compound	symmetry	case	expt.	method	result
YScN2	P3m1	+3% uniaxial strain along [0001]	-	DFT (PBE)	cell length a 3.318 Å; c 16.81 Å; crystal density 5.032 g cm⁻³; mean nearest-neighbor separation 2.358 Å; minimum first-shell distance around N 2.325 Å; maximum first-shell bond length around nitrogen 2.423 Å
A15 trivanadium silicide	-	(111)-plane biaxial strain: -1%	unstrained V3Si (A15, Pm-3n): a = 4.727 Å; unstrained V3Si (Pm-3n): density = 5.7 g/cm³ (298 K)	DFT (PBE)	cell length a 4.699 Å; crystal density 5.792 g cm⁻³; mean nearest-neighbor separation 2.419 Å; minimum first-shell distance around V 2.350 Å; maximum first-shell bond length around vanadium 2.928 Å; strain component in the direction normal to (111) 1.188 %
MoWCo2O8	P2	-	-	DFT (PBE)	cell length a 4.648 Å; b-axis length 5.718 Å; c 4.954 Å; crystal density 6.630 g cm⁻³; mean nearest-neighbor separation 1.892 Å; angle between the a and c axes of the conventional cell 90.57 °
Si3CGe2	P3m1	-	-	DFT (PBEsol)	cell length a 3.632 Å; c 9.083 Å; crystal density 3.865 g cm⁻³; mean nearest-neighbor separation 2.145 Å
AlAg	P-6m2	-	-	DFT (PBEsol)	cell length a 2.918 Å; c 4.388 Å; crystal density 6.921 g cm⁻³; mean nearest-neighbor separation 2.766 Å; minimum first-shell distance around Al 2.766 Å; maximum first-shell bond length around aluminum 2.918 Å
Si3C2Ge	I-4m2	(001)-plane biaxial strain: -1.5%	-	DFT (PBEsol)	cell length a 3.204 Å; c 15.00 Å; crystal density 3.902 g cm⁻³; mean nearest-neighbor separation 1.972 Å; minimum first-shell distance around Si 1.899 Å; maximum first-shell bond length around silicon 1.916 Å
AlGa2N3	P-3m1	P = 8 GPa	-	DFT (r2SCAN)	cell length a 2.915 Å; c 7.146 Å; crystal density 6.584 g cm⁻³; mean nearest-neighbor separation 2.051 Å; average of the 6 shortest interatomic distances from the Ga site 2.080 Å
Li8SiGeO8	Amm2	uniaxially strained by +1% along [010]	-	DFT (PBE)	cell length a 6.008 Å; b-axis length 7.813 Å; c 7.358 Å; crystal density 2.733 g cm⁻³; mean nearest-neighbor separation 1.826 Å; minimum first-shell distance around Ge 1.783 Å
Ga4TeSeS2	P3m1	-0.8% biaxial strain in the (0001) plane	-	PBE+D3(BJ)	cell length a 3.747 Å; c 31.65 Å; crystal density 4.744 g cm⁻³; mean nearest-neighbor separation 2.443 Å; minimum first-shell distance around S 2.395 Å; maximum first-shell bond length around sulfur 2.395 Å
SnGeSiN4	Pm	uniaxially strained by -1% along [100]	-	DFT (PBEsol)	cell length a 7.868 Å; b-axis length 3.125 Å; c 8.117 Å; crystal density 5.161 g cm⁻³; mean nearest-neighbor separation 1.828 Å; minimum first-shell distance around Ge 1.816 Å
Ni3Pd3GeSi2	P-6	-	-	DFT (PBEsol)	cell length a 6.150 Å; c 3.462 Å; crystal density 9.139 g cm⁻³; mean nearest-neighbor separation 2.368 Å; minimum first-shell distance around Si 2.317 Å; maximum first-shell bond length around silicon 2.495 Å
Mo4SSeTe6	P3m1	(0001)-plane biaxial strain: +0.8%	-	r2SCAN+rVV10	cell length a 3.494 Å; c 27.55 Å; crystal density 7.186 g cm⁻³; mean nearest-neighbor separation 2.650 Å; minimum first-shell distance around S 2.470 Å; maximum first-shell bond length around sulfur 2.470 Å
BiFeO3	P4mm	-	BiFeO3 (perovskite, R3c): density = 8.331 g/cm³ (from unit-cell volume)	rev-vdW-DF2	cell length a 3.715 Å; c 4.749 Å; crystal density 7.927 g cm⁻³; mean nearest-neighbor separation 1.995 Å
Pd5InAs	P4/mmm	+2% biaxial strain in the (001) plane	unstrained Pd5InAs (tetragonal, P4/mmm): a = 3.966, c = 6.931 Å	DFT (PBE)	cell length a 4.132 Å; c 6.942 Å; crystal density 10.11 g cm⁻³; mean nearest-neighbor separation 2.634 Å; minimum first-shell distance around As 2.539 Å; maximum first-shell bond length around arsenic 2.539 Å
NbCrCSi	R3m	(0001)-plane biaxial strain: -2%	-	DFT (PBEsol)	cell length a 2.910 Å; c 19.48 Å; crystal density 6.449 g cm⁻³; mean nearest-neighbor separation 2.153 Å; minimum first-shell distance around Nb 2.162 Å; maximum first-shell bond length around niobium 2.162 Å
MgZnSe2	P3m1	-	-	DFT (PBEsol)	cell length a 4.086 Å; c 6.711 Å; crystal density 4.238 g cm⁻³; mean nearest-neighbor separation 2.475 Å; minimum first-shell distance around Zn 2.444 Å; maximum first-shell bond length around zinc 2.483 Å
ZrPbNAs	P3m1	P = 4 GPa	-	rev-vdW-DF2	cell length a 3.408 Å; c 8.426 Å; crystal density 7.590 g cm⁻³; mean nearest-neighbor separation 2.378 Å; minimum first-shell distance around As 2.645 Å; maximum first-shell bond length around arsenic 2.645 Å
SiTeO4	Cmmm	at 10 GPa	-	DFT (PBE)	cell length a 6.629 Å; b-axis length 6.619 Å; c 2.930 Å; crystal density 5.675 g cm⁻³; mean nearest-neighbor separation 1.853 Å; minimum first-shell distance around O 1.754 Å
MgKSb	P4/nmm	(001)-plane biaxial strain: -1.5%	unstrained MgKSb (P4/nmm): a = 4.812, c = 8.202 Å	DFT-LDA	cell length a 4.649 Å; c 8.149 Å; crystal density 3.491 g cm⁻³; mean nearest-neighbor separation 3.081 Å; minimum first-shell distance around K 3.499 Å; maximum first-shell bond length around potassium 3.704 Å
Ti2HfSiO8	Pm	uniaxially strained by -1.5% along [010]	-	DFT (r2SCAN)	cell length a 4.564 Å; b-axis length 2.919 Å; c 9.193 Å; crystal density 5.835 g cm⁻³; mean nearest-neighbor separation 1.885 Å; minimum first-shell distance around Si 1.757 Å
La2ScBiO6	R3	-	-	DFT (PBEsol)	cell length a 5.953 Å; c 14.72 Å; crystal density 6.923 g cm⁻³; mean nearest-neighbor separation 2.196 Å
LuScGa2O6	P-3m1	-	-	DFT (PBEsol)	cell length a 3.352 Å; c 11.66 Å; crystal density 6.664 g cm⁻³; mean nearest-neighbor separation 1.979 Å
Cu2Ni	Fm-3m	-	-	DFT (PBEsol)	cell length a 5.382 Å; crystal density 7.915 g cm⁻³; mean nearest-neighbor separation 2.330 Å
SnSi4Ge5	Cm	uniaxially strained by +1.6% along [001]	-	DFT (PBEsol)	cell length a 13.28 Å; b-axis length 3.994 Å; c 9.957 Å; crystal density 4.309 g cm⁻³; mean nearest-neighbor separation 2.430 Å; minimum first-shell distance around Ge 2.396 Å
Si2GeP4	P2_1/m	-	-	DFT (PBE)	cell length a 9.783 Å; b-axis length 3.728 Å; c 9.930 Å; crystal density 2.661 g cm⁻³; mean nearest-neighbor separation 2.272 Å; angle between the a and c axes of the conventional cell 119.4 °
romarchite (tin(II) oxide)	-	(001)-plane biaxial strain: +0.8%	unstrained SnO (P4/nmm): a = 3.799, c = 4.841 Å (diffraction); unstrained SnO (tetragonal, P4/nmm): density = 6.446 g/cm³ (273 K)	PBE+D3(BJ)	cell length a 3.868 Å; c 4.721 Å; crystal density 6.333 g cm⁻³; mean nearest-neighbor separation 2.251 Å; minimum first-shell distance around Sn 2.251 Å; maximum first-shell bond length around tin 2.251 Å
ReMo3S8	Pmm2	uniaxially strained by +0.5% along [100]	-	PBE+D3(BJ)	cell length a 3.148 Å; b-axis length 12.02 Å; c 5.444 Å; crystal density 5.887 g cm⁻³; mean nearest-neighbor separation 2.392 Å; minimum first-shell distance around Mo 2.399 Å
CdPtCl6	R-3m	-	-	rev-vdW-DF2	cell length a 10.96 Å; c 6.648 Å; crystal density 3.749 g cm⁻³; mean nearest-neighbor separation 2.383 Å
Ni3PtSi4	R3	-	-	DFT (PBEsol)	cell length a 6.494 Å; c 7.902 Å; crystal density 8.346 g cm⁻³; mean nearest-neighbor separation 2.362 Å
RhLaGe3	I4mm	(001)-plane biaxial strain: +2%	unstrained RhLaGe3 (body-centred tetragonal, non-centrosymmetric, I4mm): a = 4.419, c = 10.049 Å (300 K, powder XRD)	DFT (r2SCAN)	cell length a 4.526 Å; c 9.901 Å; crystal density 7.529 g cm⁻³; mean nearest-neighbor separation 2.608 Å; minimum first-shell distance around Ge 2.409 Å; maximum first-shell bond length around germanium 2.745 Å
AlGaInN3	P3m1	-	-	DFT (PBE)	cell length a 3.294 Å; c 8.146 Å; crystal density 5.502 g cm⁻³; mean nearest-neighbor separation 1.958 Å
Ge2Au2Te5	P-3m1	-	-	rev-vdW-DF2	cell length a 4.193 Å; c 15.20 Å; crystal density 8.443 g cm⁻³; mean nearest-neighbor separation 2.902 Å; minimum first-shell distance around Te 2.847 Å; maximum first-shell bond length around tellurium 3.200 Å